Calculated properties

rhombohedral CdAl4Sb4Se (space group R3m, #160) (under uniaxial strain of -1.2% in the [11-20] direction) was studied in PBEsol, where its direction-averaged hole mass m_h (harmonic mean) equals 0.188 m₀, its E(ε) − E(0) equals 0.973 meV/atom and its σ_uniaxial (tensile > 0) equals -0.871 GPa. Within rev-vdW-DF2, trigonal NiSb4Te7 (space group P-3m1, #164) (6 GPa) (remark: doubtful: the average over energy may be far from the value at the Fermi level itself, and can even change the other way) is found to have a mean density of states in a window of roughly ±0.4 eV centred on E_F of 0.460 states/eV per atom. Within rVV10, monoclinic PbRuO3 (space group P2_1/m, #11) is found to have a computed lowest direct bandgap of 0.387 eV. Within r²SCAN+rVV10, hexagonal YTa7O19 (space group P-6c2, #188) ((0001)-plane biaxial strain: +0.5%) is found to have a computed VBM–CBM gap of 3.80 eV. La3ScPt4 (space group P4/mmm) (on the lattice of Ca3ScPt4) was studied in r2SCAN, where its VRH shear modulus G equals 27.26 GPa, its Hill Young's modulus E_H equals 77.42 GPa, its single-crystal elastic constant C11 equals 176.5 GPa, its single-crystal elastic constant C12 equals 140.2 GPa, its single-crystal elastic constant C13 equals 153.9 GPa and its single-crystal elastic constant C33 equals 229.7 GPa. AuIn3As2Se2 (space group P-4m2) was studied in PET-MAD-S 1.6 (machine-learned potential), where its formation energy equals -0.37 eV per atom. urea phase IV (CH4N2O) (0.5 GPa) was studied in LDA, where its computed VBM–CBM gap equals 5.19 eV. Within TM, cubic YCuO3 (space group Pm-3m, #221) is found to have a formation energy of -1.98 eV per atom. Within PBEsol, monoclinic ordered Ge0.8Si0.2C (space group Cm, #8) is found to have a volume per atom of 11.6 Å³/atom. Ni5Sn (space group C2/m) was studied in OFR2 (remark: doubtful: it includes the strain energy of another functional's geometry), where its formation energy equals -0.07 eV per atom. orthorhombic MoP2 (space group Cmc2_1, #36) (+1.6% biaxial strain parallel to (001), zero out-of-plane strain) was studied in PBEsol, where its mean density of states in a window of roughly ±0.2 eV centred on E_F equals 0.178 states/eV per atom, its E(ε) − E(0) equals 10.52 meV/atom and its average in-plane stress (σ_xx + σ_yy)/2 (tensile > 0) equals 7.044 GPa. tetragonal AgAuZnSiTe4 (space group I-4, #82) was studied in r2SCAN, where its volume per atom equals 29.6 Å³/atom. Within TM, AgAlTe2 (space group Pna21) (remark: doubtful: it includes the strain energy of another functional's geometry) is found to have a formation energy of -0.22 eV per atom. Within HSE06, a 2D form of ordered InTe0.5Se0.5 is found to have a computed VBM–CBM gap of 1.92 eV. Within PBEsol, triclinic Li2HPS4 (space group P1, #1) (-3% strain along [100], no Poisson relaxation) is found to have an E(ε) − E(0) of 1.854 meV/atom and a σ_uniaxial (tensile > 0) of -1.008 GPa. Within PBEsol+U, cubic NaNbO3 (space group Pm-3m, #221) is found to have a volume per atom of 12.2 Å³/atom. As measured, it has a volume of 12.24 Å³/atom (diffraction). Within PBEsol+DMFT, cubic Ba2RuCdO6 (space group Fm-3m, #225) (at the lattice parameters of Ba2RuZnO6) is found to have a largest persistent d-electron local moment in the paramagnet of 1.427 Bohr magnetons, a largest equal-time local magnetic moment of any d shell of 2.087 Bohr magnetons and an effective mass enhancement of 2.213. KNaMnCl6 (space group C2) (spins 120° spiral) was studied in PBEsol+U (remark: doubtful), where its E − E(FM start) equals -0.184 meV per Mn atom. orthorhombic Ag2CuF4 (space group Cmce, #64) ((001)-plane biaxial strain: -0.5%) was studied in HSE06, where its net magnetization equals 0.14 μB/atom. orthorhombic Ta3W2Mo (space group Cmmm, #65) ((100)-plane biaxial strain: -1%) was studied in r2SCAN, where its longest W bond length in the first coordination shell equals 2.814 Å and its ε_⊥ (normal to the (100) plane) equals 1.189 %. A sheet of Zr2S3Se was studied in r²SCAN-L, where its electron effective mass m* equals 0.51 m₀. Within r2SCAN, Hf2MoWO10 (space group Pm) (+1% biaxial strain in the (001) plane) is found to have a computed VBM–CBM gap of 1.23 eV. Within SCAN, tetragonal SnSe (space group I4/mmm, #139) (remark: doubtful) is found to have a RI at 589 nm of 4.581. In experiments on SnSe (orthorhombic distorted rock salt, Pnma), the refractive index is 3.9 (300 K). tetragonal Sc2Pd3ZnSi4 (space group P-4m2, #115) was studied in r2SCAN, where its incompressibility equals 137 GPa. Within PBEsol, hexagonal ZnSe (space group P6_3/mmc, #194) is found to have a formation energy of -0.40 eV per atom. In experiments on ZnSe (F-43m), the formation enthalpy is -163 kJ/mol (298 K). tetragonal Li10Zn4O9 (space group P4_2/nmc, #137) ((001)-plane biaxial strain: +1.5%) was studied in HSE06, where its electron effective mass m* equals 0.52 m₀. PtNi7 (space group P-6m2) (+2.4% biaxial strain in the (0001) plane) was studied in MS-B86bl, where its net magnetization equals 0.71 μB/atom. Within BEEF-vdW, trigonal Sn2WMoSe8 (space group P3m1, #156) is found to have a mean density of states in a window of roughly ±0.4 eV centred on E_F of 0.280 states/eV per atom. Within PBEsol, Ba2OsN2 (space group I4/mmm) is found to have a lattice constant a of 4.141 Å, a cell length c of 12.84 Å, a crystal density of 7.437 g/cm^3 and a mean nearest-neighbour (NN) spacing of 2.228 Å. Within PBEsol, trigonal CsMgIrCl6 (space group P312, #149) is found to have a crystal density of 3.531 g/cm^3, a mean nearest-neighbour (NN) spacing of 2.477 Å, a lattice constant a of 6.256 Å, a cell length c of 7.799 Å and a mean Cs-site bond distance (CN = 6) of 3.409 Å. Within PBEsol, MoNi3Cu4 (space group P-4m2) is found to have a formation energy of 0.14 eV per atom. Within HSE06, Au9Li2Cu (space group Cmmm) is found to have a computed VBM–CBM gap of 0.00 eV.